RbAg2TaSe4 [Ama2] by HSE06 => calculated direct band gap 2.53 eV, calculated band gap including spin-orbit coupling 2.49 eV
HgSi$_{2}$O$_{4}$ [#74] by r2SCAN => E$_{form}$ -2.54 eV per atom
CuAuSn$_{2}$ [#164] by r2SCAN => magnetization M 0.00 μB/atom
β-Li2TiO3 [C2/c] by r2SCAN => theoretical density 3.46 g/cm^3, signed distance to the hull of all other phases (positive above) -56 meV/atom, atomization energy per atom 5.60 eV per atom [experimental value: density = 3.413 g/cm³ (β, ceramic, biphasic sample, nominal 20 mol% Li2TiO3 in Li4SiO4, XRD Rietveld refinement)]
Tl2HfF6 [R3m] by r2SCAN => high-frequency relative permittivity 2.36, min. optical phonon freq. (Γ point) -66 cm^-1, highest Γ-point phonon frequency including LO–TO splitting 598 cm^-1
Ca$_{2}$YCd$_{2}$ [#127] by r2SCAN => theoretical density 4.31 g/cm^3, signed distance to the hull of all other phases (positive above) 99 meV/atom, atomization energy per atom 2.31 eV per atom, N(E$_{F}$) 1.04 per eV per atom
Y$_{3}$Ni [#62] by r2SCAN => E$_{form}$ -0.21 eV per atom
MgGeI$_{4}$ [#11] by r²SCAN+rVV10, averaged at 300 K => average effective mass of holes 1.95 m_e
NaCuSe [#129], element: Cu by PBEsol, harmonic => lowest Γ-point optical phonon frequency (PBEsol, negative if imaginary) 49 cm^-1, highest Γ-point phonon frequency without LO-TO splitting (PBEsol) 188 cm^-1, minimum phonon wavenumber over wave vectors that double the unit cell (DFT-PBEsol, negative when imaginary) 31 cm^-1, most negative phonon frequency (PBEsol, 0 if no imaginary modes) 0 cm^-1, upper edge of the PBEsol phonon spectrum 205 cm^-1, PBEsol mean phonon frequency ⟨ω⟩ 128 cm^-1
CsLiCdSe2 [I-4m2] by r²SCAN+rVV10 => E$_{form}$ -1.25 eV per atom
CuBeAlTe$_{3}$ [#122] by r2SCAN => high-frequency relative permittivity 7.93, min. optical phonon freq. (Γ point) 45 cm^-1, highest Γ-point phonon frequency including LO–TO splitting 470 cm^-1
K$_{2}$TeI$_{4}$ [#123] by r2SCAN => magnetization M 0.00 μB/atom
Mg2CuGa [P63/mmc] by a learned potential, on a structure that the potential relaxed and DFT didn't => volume of the MLFF-optimized structure without DFT optimization 17.32 Å^3/atom, MLFF formation energy E$_{form}$ of the MLFF-optimised structure without DFT re-optimisation -0.108 eV per atom, energy relative to competing phases from a machine-learning potential, on a geometry optimized with the potential but not with DFT 63 meV/atom
SrHg(SCN)$_{4}$ [#23], gap: HSE06, wavelength: 589, thickness: 500 by an independent-particle absorption spectrum (r²SCAN, shifted to HSE06's gap) => constringence 12.5
Ta$_{2}$NbRu [#225] by r2SCAN => E$_{form}$ -0.29 eV per atom
AlB2-type zirconium boride, wavelength: 633, thickness: 10 by PBEsol => CIELAB chroma C*$_{ab}$ 5, α$_{sol}$ (flat surface) 45 %, visible light transmittance of a 10 nm thick film 21 %, width of the spectral range with hyperbolic behavior 0.00 eV
Rb$_{2}$AgNbTe$_{4}$ [#70] by r²SCAN, of the electrons alone, at long wavelengths => n$_{max}$ − n$_{min}$ 0.322, real part of the refractive index 2.438
MgRh$_{6}$B$_{4}$ [#187] by r2SCAN => theoretical density 9.26 g/cm^3, signed distance to the hull of all other phases (positive above) 177 meV/atom, atomization energy per atom 5.66 eV per atom, N(E$_{F}$) 0.60 per eV per atom
ZnInGaSe$_{4}$ [#160] by r2SCAN => volume per atom 25.2 Å^3/atom
MoPb$_{12}$S$_{2}$ [#160] by r²SCAN+rVV10 => magnetization M 0.00 μB/atom
Na$_{2}$SO$_{4}$·H$_{2}$O [#1] by PBEsol => maximum thickness-shear mode (TSM) coupling k² 11.0 %, highest e$_{31}$,f of a substrate-clamped film 0.34 C/m², largest ratio of the squared effective piezoelectric coefficient e$_{31}$,f to the absolute permittivity 2.6 GPa
RbCdIn$_{7}$ [#123] by r²SCAN+rVV10 => volume per atom 28.2 Å^3/atom
ThPtBiH [#216] by r²SCAN+rVV10 => E$_{form}$ -0.67 eV per atom
La$_{2}$BePdO$_{6}$ [#148] by DD-r²SCANH with spin-orbit coupling => calculated band gap 3.03 eV
Zr$_{2}$SnH$_{4}$ [#140] by r2SCAN => volume per atom 11.0 Å^3/atom
diniobium pentoxide (Nb$_{2}$O$_{5}$) [#1] by r2SCAN => volume per atom 14.7 Å^3/atom [experimental value: Nb2O5 (C2/c): volume = 11.91 Å³/atom (diffraction)]
NaZrS$_{2}$ [#164] by r2SCAN => E$_{form}$ -1.72 eV per atom
α-BIBO [#5], gap: HSE06, wavelength: 589, thickness: 500 by PBE with spin-orbit coupling, by independent particles and with the shift to HSE06's gap, at 589 nm => refractive index n at 589 nm with SOC (below the direct band gap) 1.90, birefringence at 589 nm (if below the direct band gap, with SOC) 0.165
anatase titanium(IV) oxide by r2SCAN => high-frequency relative permittivity 6.01, min. optical phonon freq. (Γ point) 137 cm^-1, highest Γ-point phonon frequency including LO–TO splitting 860 cm^-1 [experimental value: electronic permittivity = 6.25 (anatase, single crystal, from square of refractive index)]
ThAlH [#63], wavelength: 633, thickness: 10 by r²SCAN+rVV10, for the best-conducting or the mean polarisation => lowest plasmon energy for the most conductive or the average polarisation 15.04 eV
CaC$_{6}$ [#191] by r2SCAN => r2SCAN logarithmically averaged phonon energy ħω_log 25.9 meV, intrinsic London penetration depth calculated with r²SCAN 46 nm, r2SCAN superconducting coherence length in the clean limit 28 nm, superconducting gap variation over the Fermi surface (r2SCAN) 44 %, λ⟨ω²⟩ (r2SCAN) 4570 meV²
Sc$_{2}$Mo [#139] by r2SCAN => theoretical density 4.92 g/cm^3, atomization energy per atom 4.35 eV per atom, N(E$_{F}$) 1.364 per eV per atom